Calculated properties

Task: estimate the PW91 result for Pt2CuIn (P4/mmm) (under uniaxial strain of +2% in the [100] direction).
Answer: density of states within about 0.2 eV of the Fermi energy 0.269 states/eV per atom

Task: estimate the LDA result for K2MnS2 (Ibam).
Answer: magnetization M 1.00 μ_B/atom

Q: What does r2SCAN give for In2GaYN4 (Pm) (+1% uniaxial strain along [001])?
A: The computed bandgap is 1.02 eV.

Q: What does WC give for hexagonal ZnSe (biaxially strained by +1.5% in the (0001) plane)?
A: The computed bandgap is 0.98 eV.
As measured, unstrained ZnSe (wurtzite, P63mc) has a band gap of 2.83 eV.

Task: estimate the PBEsol result for WZrGe2 (P4/mmm) (at 5 GPa).
Answer: density of states within about 0.2 eV of the Fermi energy 0.657 states/eV per atom and Fermi velocity averaged over the Fermi surface 4.273 10⁵ m/s

Task: estimate the HSE06@PBE result for CaCdO2 (P4/mmm) (biaxially strained by +3.6% in the (001) plane).
Answer: computed direct band gap 2.427 eV
Experimentally, unstrained Cd0.5Ca0.5O (alloy, Fm-3m) has an optical gap of 2.83 eV.

Q: What does PBEsol give for rutile SnO2 (P4_2/mnm) (under biaxial strain of +3% in the (001) plane, other dimensions fixed)?
A: The nearest-neighbor distance averaged over all atoms is 2.089 Å, the minimum distance from O to its nearest neighbors is 2.089 Å and the maximum first-shell bond length around oxygen is 2.139 Å.

Task: estimate the GFN1-xTB (tight binding) result for Si4C3Ge (P3m1) (at 3 GPa).
Answer: density of states within about 0.2 eV of the Fermi energy 0.203 states/eV per atom

Q: What does PW91 give for GdCuAl3 (I4mm)?
A: The density of states within about 0.2 eV of the Fermi energy is 0.283 states/eV per atom, the spin polarisation of the electronic states near the Fermi level is -16.55 % and the highest spin moment of any atom is 6.981 Bohr magnetons.

Q: What does PBEsol give for YScInN3 (I4mm)?
A: The c13 is 116.6 GPa, the c33 is 285.3 GPa, the c44 is 111.8 GPa, the Hill-averaged Poisson ratio is 0.240, the longitudinal sound velocity vl (polycrystalline) is 7.161 km/s and the polycrystalline shear wave velocity is 4.186 km/s.

Task: estimate the PBE result for ordered In0.75Sc0.25N (Pm).
Answer: computed direct band gap 0.659 eV

Q: What does r2SCAN+rVV10 give for Al3P2Sb (P3m1) (remark: doubtful: it includes the strain energy of another functional's geometry)?
A: The formation energy is -0.48 eV/atom.

Q: What does LDA+U give for a sheet of CrMoO6 (-0.5% biaxial strain in its plane)?
A: The computed direct band gap is 1.470 eV.

Task: estimate the MACE-MPA-0 (machine-learned potential) result for MgGeO3 (I4/mcm).
Answer: formation energy -2.01 eV/atom
Experiment gives MgGeO3 (phase not stated) a formation enthalpy of -1208.3 kJ/mol (298 K).

Task: estimate the PBEsol result for Cu2SnS3 (Cm) (Cm order).
Answer: formation energy -0.31 eV/atom
As measured, Cu2SnS3 (phase not stated) has a formation enthalpy of -263.79 kJ/mol, or -0.45567 eV/atom (298 K, from measured reaction enthalpy plus reference data).

Q: What does rSCAN give for K2CuAsCl6 (Fm-3m)?
A: The computed bandgap is 0.61 eV.

Q: What does PBE+D3(BJ) give for MoHfS4 (P-6m2) (lattice fixed to that of MoReS4)?
A: The nearest-neighbor distance averaged over all atoms is 2.428 Å and the average Hf-site bond length (6 nearest neighbors) is 2.463 Å.

Task: estimate the PBEsol result for Ag3AsO4 (P-43n).
Answer: V/N 14.1 Å³ per atom
In the lab, it shows a volume of 14.31 Å³/atom (diffraction).

Q: What does LDA give for Li3Ga (Fm-3m)?
A: The density of states within about 0.2 eV of the Fermi energy is 0.376 states/eV per atom, the Fermi velocity averaged over the Fermi surface is 8.324 10⁵ m/s, the shear modulus (VRH average) is 20.15 GPa, the isotropic Young's modulus in the Voigt–Reuss–Hill (VRH) scheme is 49.95 GPa, the c11 is 42.83 GPa and the c12 is 26.45 GPa.

Task: estimate the optB88-vdW result for RuIr5 (C2/m) (under uniaxial strain of -2.4% in the [001] direction).
Answer: density of states within about 0.2 eV of the Fermi energy 0.851 states/eV per atom

Q: What does GFN1-xTB (tight binding) give for TiO2 (P3221) (-0.8% biaxial strain in the (0001) plane) (remark: without LO-TO splitting)?
A: The highest phonon wavenumber at q = 0 (without LO–TO splitting) is 847 cm-1.
Experimentally, unstrained TiO2 (rutile, P42/mnm) has a highest zone-centre phonon of 826 cm⁻¹ (single crystal, B2g mode).

Task: estimate the PBE+D3(BJ) result for InGaSe2Te (R3m) (at 1 GPa).
Answer: density of states within about 0.2 eV of the Fermi energy 0.254 states/eV per atom

Task: estimate the GFN1-xTB (tight binding) result for RuCo3Si8 (Cmmm) (-1.5% biaxial strain in the (001) plane).
Answer: V/N 14.2 Å³ per atom

Q: What does PBEsol give for Hf2ZrNbO8 (Pmm2) (-0.8% biaxial strain in the (001) plane) (remark: doubtful)?
A: The density of states within about 0.4 eV of the Fermi energy is 0.311 states/eV per atom.

Task: estimate the LAK result for westerveldite (FeAs) (biaxially strained by +1.5% in the (100) plane) (remark: doubtful).
Answer: density of states within about 0.2 eV of the Fermi energy 0.085 states/eV per atom

Q: What does r2SCAN+rVV10 give for SnTiSe3Te (P2_1/m)?
A: The density of states within about 0.4 eV of the Fermi energy is 0.336 states/eV per atom.

Task: estimate the SCAN result for Pb2ScNbO6 (Pmm2).
Answer: computed direct band gap 2.857 eV
When Pb2ScNbO6 (alloy, Pm-3m) is measured, the band gap is 3.2 eV (optical absorption edge).

Task: estimate the PBEsol result for Zn3TlPAs2 (P-6m2) (+1% biaxial strain in the (0001) plane).
Answer: density of states within about 0.2 eV of the Fermi energy 0.512 states/eV per atom and E_strained − E_unstrained 1.421 meV per atom

Task: estimate the PBE result for Sr2AlTaO6 (C2/m) (under uniaxial strain of +3% in the [010] direction).
Answer: V/N 12.4 Å³ per atom

Q: What does LAK give for AgCuIn (R3m)?
A: The Fermi velocity averaged over the Fermi surface is 11.20 10⁵ m/s.

Q: What does GFN1-xTB (tight binding) give for NbW3Se8 (Imm2) (biaxially strained by -2% in the (010) plane)?
A: The V/N is 17.9 Å³ per atom.

Task: estimate the PET-MAD-S 1.6 (machine-learned potential) result for SrCuSb (P6_3/mmc) (under uniaxial strain of -2% in the [0001] direction).
Answer: V/N 25.7 Å³ per atom